{"compound": "lonsdaleite Si", "system": "ε_[1-100] = +0.5%, uniaxial", "method": "DFT (LDA)", "computed lowest direct bandgap [eV]": 1.017, "experiment": "unstrained Si (diamond, Fd-3m): smallest direct gap 3.4 eV (approximate)"}
{"compound": "BeTe", "space_group": "F-43m", "method": "GW (G0W0 from PBE)", "computed lowest direct bandgap [eV]": 4.689, "experiment": "smallest direct gap 4.2 eV"}
{"compound": "cubic GeTe", "space_group": "Fm-3m", "method": "DFT-PBEsol", "computed lowest direct bandgap [eV]": 0.187}
{"compound": "Bi2Sb4Se3Te6", "system": "2D sheet, strained +2% along both in-plane axes", "method": "hybrid DFT (HSE06)", "computed lowest direct bandgap [eV]": 1.096}
{"compound": "orthorhombic GeS", "space_group": "Pnma", "method": "GW (G0W0 from PBE)", "computed lowest direct bandgap [eV]": 1.522, "experiment": "smallest direct gap 1.6 eV (single crystal, room-temperature absorption)"}
{"compound": "tetragonal K3NbO8", "space_group": "I-42m", "system": "(110)-plane biaxial strain: -1%", "method": "optB88-vdW", "computed lowest direct bandgap [eV]": 2.910}
{"compound": "CaTi2O5", "space_group": "Pmmn", "system": "at 15 GPa", "method": "hybrid DFT (HSE06)", "computed lowest direct bandgap [eV]": 3.618}
{"compound": "trigonal Mg3Zn3S5Se", "space_group": "P3m1", "system": "-2.25% [11-20] uniaxial strain, lateral dimensions fixed", "method": "HSE06@PBE", "computed lowest direct bandgap [eV]": 2.870}